Within revPBE+D3, GaAlN2 (Pmc21) is found to have an atomic volume of 11.2 Å^3/atom. KEuPt2As2 (P-3m1) was studied in PET-OMat-S (machine-learned potential), where its atomic volume equals 25.0 Å^3/atom. Within GFN1-xTB (tight binding), SnPt3S6Se2 (P3m1) is found to have an atomic volume of 17.0 Å^3/atom. Sr2CaO3 (P-3m1) ((0001)-plane biaxial strain: -1.2%) was studied in revPBE+D3, where its atomic volume equals 15.9 Å^3/atom. beta-quartz germanium dioxide (P6222) was studied in vdW-DF-cx, where its atomic volume equals 16.6 Å^3/atom. Experimentally, GeO2 (P42/mnm) has a volume of 9.22 Å³/atom (diffraction). trigonal tellurium (P3121) (uniaxially strained by -1.5% along [11-20]) was studied in PBE+D3(BJ), where its atomic volume equals 31.5 Å^3/atom. In the lab, unstrained Te (P3121) shows a volume of 33.94 Å³/atom (diffraction). Cs2PtBr6 (cesium hexabromoplatinate) (Fm-3m) was studied in PBE, where its atomic volume equals 37.5 Å^3/atom. SrSc2ZrO6 (P4/mmm) was studied in SevenNet-0+D3(BJ) (machine-learned potential), where its atomic volume equals 12.7 Å^3/atom. TiSnS4 (Imma) (at 4 GPa) was studied in PBE+rVV10L, where its atomic volume equals 20.1 Å^3/atom. Within PBEsol, GeSi5 (P2/m) (at 3 GPa) is found to have an atomic volume of 19.8 Å^3/atom. Within PBEsol, Ti2CSi (R-3m) is found to have an atomic volume of 12.7 Å^3/atom. GeSiS4 (I-4) was studied in WC, where its atomic volume equals 22.6 Å^3/atom. Within r2SCAN, AlB2-type hafnium diboride (P6/mmm) (uniaxially strained by +1.5% along [0001]) is found to have an atomic volume of 10.0 Å^3/atom. When unstrained HfB2 (P6/mmm) is measured, the volume is 9.90 Å³/atom (diffraction). CdZn4SSe4 (R3m) (uniaxially strained by +0.75% along [0001]) was studied in Stillinger-Weber (force field), where its atomic volume equals 23.2 Å^3/atom. Within SCAN, Sn2GeSi (Pmm2) is found to have an atomic volume of 27.8 Å^3/atom. Within PBE, MgGeN2 (P3m1) is found to have an atomic volume of 12.3 Å^3/atom.